Tersoff (force field) gives Ge$_5$Si (P$\bar{3}$m1) (biaxially strained by -3% in the (0001) plane, cell otherwise fixed) an energy relative to the unstrained structure of 27.17 meV/atom and an average in-plane stress (tensile positive) of -6.980 GPa.

DFT (r2SCAN) predicts that SnZrO$_3$ (R3m) has a lowest optical phonon frequency at Γ (imaginary shown as negative) of 149.9 cm⁻¹, an ε$_∞$ (isotropic average) of 5.330, a long-wavelength index of refraction (isotropic average) of 2.309 and a signed birefringence (n$_ε$ − n$_ω$) of -0.107.

CHGNet 0.3.0 (machine-learned potential) predicts that W$_4$Mo$_3$N$_7$ (P$\bar{6}$m2) (+1.2% isotropic strain within the (11$\bar{2}$0) plane) has a cell volume per atom of 10 Å³/atom.

DFT (PBEsol) predicts that Ba$_2$LaCu$_2$TlO$_7$ (Pmm2) has a cell volume per atom of 15 Å³/atom.

rev-vdW-DF2 predicts that B$_4$C$_2$Sn (R3m) has a formation energy per atom of 0.8 eV atom⁻¹.

DFT (r2SCAN) gives Nb$_3$CN$_2$ (C2/m) a shortest C nearest-neighbour distance of 2.163 Å and a distance from C to its farthest first-shell neighbor of 2.200 Å.

GFN1-xTB (tight binding) gives YGa$_5$N$_6$ (Cm) (remark: without LO-TO splitting) a highest phonon wavenumber at q = 0 (without LO–TO splitting) of 594 cm⁻¹.

MACE-MPA-0 (machine-learned potential) predicts that MnFePtPd (P4mm) (remark: not the ground state; without LO-TO splitting) has a highest phonon wavenumber at q = 0 (without LO–TO splitting) of 224 cm⁻¹.

DFT (PBE) predicts that Cs2AgSbCl6 double perovskite (Fm-3m) has a theoretical E$_g$^dir of 2.342 eV.

DFT (PBE) predicts that TiNbGe$_2$Si$_2$ (C2) (+2.25% shear, axes [010] and [100]) has a DOS within ~0.2 eV of E$_F$ of 0.280 states/eV per atom.

PET-OMAD-S (machine-learned potential) gives LiCuInS3 (Imm2) (at 6 GPa) a cell volume per atom of 17 Å³/atom.

PET-OMat-S (machine-learned potential) gives MgPb3 (P-6m2) a formation energy per atom of 0.0 eV atom⁻¹.

DFT (PBE) gives HfNbCN (R3m) (pressure: 5 GPa) a DOS within ~0.2 eV of E$_F$ of 0.331 states/eV per atom and an average Fermi velocity of 6.662 10⁵ m/s.

DFT (PBEsol) gives Fe$_5$CoPtNi (P4/mmm) (+1.6% [010] uniaxial strain) a theoretical bandgap of 0.0 eV.

DFT (r2SCAN) predicts that CsKH$_6$SnO$_6$ (R3) (remark: doubtful) has a harmonic mean of the directional hole effective masses of 4.495 mₑ.

DFT (PBEsol) predicts that In$_2$Ga$_2$AlP$_5$ (Cm) (+2% isotropic strain within the (010) plane) has a distance from P to its farthest first-shell neighbor of 2.582 Å and a strain perpendicular to the (010) plane of -1.163 %.

DFT (r2SCAN) gives CdZnSi$_4$O$_{10}$ (Amm2) a cell volume per atom of 10 Å³/atom.

PBE+D3(BJ) predicts that ZrSiTe (P4/nmm) (+1% isotropic strain within the (100) plane) has a cell volume per atom of 21 Å³/atom. As measured, unstrained ZrSiTe (P4/nmm) has a volume of 21.58 Å³/atom (diffraction).

DFT (PBE) predicts that Ti3C2Ge (P63/mmc) has a cell volume per atom of 12 Å³/atom.

DFT (PBEsol) gives BaY$_2$MnO$_5$ (Immm) a formation energy per atom of -2.9 eV atom⁻¹.

DFT (r2SCAN) predicts that ordered In$_{0.75}$Ga$_{0.25}$As (Cm) has a cell volume per atom of 27 Å³/atom.

PBE+D3(BJ) gives BiSbSeTe$_2$ (R3m) a bulk modulus B$_0$ of 39 GPa.

DFT (PBEsol) predicts that Cd (I4/mmm) has a single-crystal elastic constant C44 of 30.09 GPa.

RPBE+D3 gives InAl$_5$N$_3$P$_3$ (P3m1) a DOS within ~0.4 eV of E$_F$ of 0.073 states/eV per atom.

PBE+D3(BJ) gives W$_3$VS$_7$Se (P3m1) a DOS within ~0.4 eV of E$_F$ of 0.174 states/eV per atom, a spin polarization around the Fermi energy of -23.34 % and a largest local spin magnetic moment μ$_{spin}$ of 0.672 μB.

HSE06@PBE predicts that WMoTe4 (Pmmn) (-1.5% uniaxial strain along [001]) has a theoretical E$_g$^dir of 1.267 eV.

DFT (LDA) predicts that Sc2Ge2Te5 (P-3m1) (P-3m1 order with 43% unlike pairs) (remark: doubtful) has a DOS within ~0.4 eV of E$_F$ of 0.195 states/eV per atom.

DFT (PBEsol) predicts that tetragonal PbTiO$_3$ (P4mm) (-1.5% isotropic strain within the (001) plane) has a theoretical E$_g$^dir of 2.663 eV.

DFT (LDA) predicts that TiHf2NbO8 (Cmm2) (remark: doubtful: it includes the strain energy of another functional's geometry) has a formation energy per atom of -3.5 eV atom⁻¹.

DFT (PBE) predicts that GdCuSn (P6$_3$mc) (uniaxially strained by +2% along [1$\bar{1}$00], zero transverse strain) has a theoretical bandgap of 0.0 eV.

HSE06@PBE gives HfZrSnS6 (P3m1) a theoretical E$_g$^dir of 2.546 eV.

DFT (PBE) gives V$_3$Au$_2$Zn (I$\bar{4}$2d) a cell volume per atom of 17 Å³/atom.